Computed values

Calculations on neighborite (sodium magnesium trifluoride) with B3LYP yield a unit-cell edge length a of 5.528 Å, a cell length b of 7.700 Å and a lattice parameter c of 5.370 Å. Measurements on it find a = 5.486, b = 7.66, c = 5.354 Å (250 K, diffraction, on the paper's own axes).